Simulation summary

r2SCAN+U gives ScMoO3 (R-3) a V/N of 11.9 Å³ per atom.
r²SCAN gives Mn8Si (No. 166) a V/N of 13.8 Å³ per atom.
r²SCAN gives Ag2IrGa (No. 11) a V/N of 15.9 Å³ per atom.
r²SCAN gives Na2CdSiO4 (No. 121) a V/N of 13.5 Å³ per atom.
r2SCAN+rVV10 predicts that TaVSbTe6 (P3) has a V/N of 29.0 Å³ per atom.
r2SCAN+rVV10 gives Cu7Ga4Sb8 (No. 143) (no spin) a V/N of 22.5 Å³ per atom.
r2SCAN+U predicts that AgTiF6 (No. 5) has a V/N of 17.7 Å³ per atom. In experiments on AgTiF6 (P-1), the volume is 14.10 Å³/atom (diffraction).
r²SCAN predicts that BP3N6 (No. 1) has a V/N of 9.9 Å³ per atom.